Calculated properties

## ThNi5 (P6/mmm)
r2SCAN results
largest atomic magnetic moment: 0.40 Bohr magnetons
saturation magnetization: 0.19 T
Fermi-level spin polarization magnitude: 49 %
energy advantage of parallel spin alignment over the best alternative arrangement: 16 meV per magnetic atom

## Mn2FeO4 (C2/c)
r2SCAN results
total magnetic moment per atom: 0.6 μ_B/atom
measured: Mn2FeO4 (spinel): saturation moment per atom = 0.221 μB

## Zr2Lu2BS3 (P-3m1, trigonal)
PBE results
V/N: 18 A^3/atom

## MnSO4 (I-42m, tetragonal)
r2SCAN+U results
density ρ: 3.75 g cm⁻³
energy above the convex hull of competing phases: 55 meV per atom
measured: MnSO4 (α, Cmcm): density = 3.46 g/cm³ (X-ray density, from lattice constants)

## Mn7V4O16(OH)3 (P63mc)
r2SCAN+U+rVV10 results
remark: the magnetic order is undecided
largest atomic magnetic moment: 4.14 Bohr magnetons
saturation magnetization: 1.03 T
Fermi-level spin polarization magnitude: 100 %

## MoNbO2F4 (I4/m, tetragonal)
r2SCAN+U results
V/N: 16 A^3/atom

## GaMnPt2 (I4/mmm, tetragonal)
PBE results
largest atomic magnetic moment: 3.71 Bohr magnetons
saturation magnetization: 0.81 T
Fermi-level spin polarization magnitude: 3 %
energy advantage of parallel spin alignment over the best alternative arrangement: 53 meV per magnetic atom

## Ra2SiS4 (P21/m, monoclinic)
r2SCANh results
total magnetic moment per atom: 0.0 μ_B/atom

## ZnCa2N2 (I4/mmm, tetragonal)
an optimally tuned hybrid with spin-orbit coupling results
theoretical E_gap: 1.8 eV
measured: band gap = 1.6 eV (crystalline ZnCa2N2, powder)

## NaBiSnS4 (P4122)
HSE06 results
electronic band gap at the HSE06 level: 2.08 eV

## NaBiC2O6 (R32, rhombohedral)
HSE06 results
ΔHf: -1.5 eV/atom

## KAgFeTe2 (I-4m2), double counting: following, kelvin: 600
PBEsol+DMFT at 600 K, paramagnetic results
DMFT band gap in the paramagnetic phase: 1.1 eV
largest long-time local moment (z component, paramagnetic DMFT): 3.8 Bohr magnetons
maximum DMFT instantaneous local moment √⟨m_z²⟩: 3.85 Bohr magnetons

## PdFeF5 (C2/c, monoclinic)
r2SCAN results
density ρ: 4.58 g cm⁻³
energy above the convex hull of competing phases: 42 meV per atom
cohesive energy (E_coh): 3.94 eV/atom

## Cs3CuBr2F3 (C2/m)
r2SCAN results
total magnetic moment per atom: 0.0 μ_B/atom

## Cr2HgSe4 (P63mc, hexagonal)
r2SCAN results
V/N: 22 A^3/atom

## BeLiN (P21/c, monoclinic)
r2SCAN+rVV10 results
G-modulus: 71 GPa
elastic modulus: 173 GPa

## BaHfBr6 (P-1)
r2SCAN+rVV10 results
density ρ: 5.00 g cm⁻³
cohesive energy (E_coh): 4.14 eV/atom

## RbLaS2 (R-3m)
HSEsol results
theoretical E_gap: 3.4 eV
measured: RbLaS2 (R-3m): band gap = 3.84 eV (doped, band edge in photoluminescence excitation)

## NbNS4 (P-1, triclinic)
HSE06 results
theoretical smallest valence-to-conduction band separation at the same k-point: 1.70 eV

## VCsCl3 (P63/mmc, hexagonal)
r2SCAN results
V/N: 28 A^3/atom
measured: volume = 26.79 Å³/atom (diffraction)

## BaBiO2F (Cmcm)
r2SCANh results
theoretical E_gap: 4.3 eV

## dwornikite (NiSO4·H2O)
PBE results
V/N: 10 A^3/atom
measured: volume = 9.53 Å³/atom (diffraction)

## chalcopyrite MnSiP2
r2SCAN+rVV10 results
maximum altermagnetic spin splitting: 0.27 eV
mean altermagnetic band splitting: 0.042 eV
stabilization energy of the best altermagnetic state over the best non-altermagnetic state: 82.2 meV per magnetic atom

## A15 V3Sb
PBE results
total magnetic moment per atom: 0.0 μ_B/atom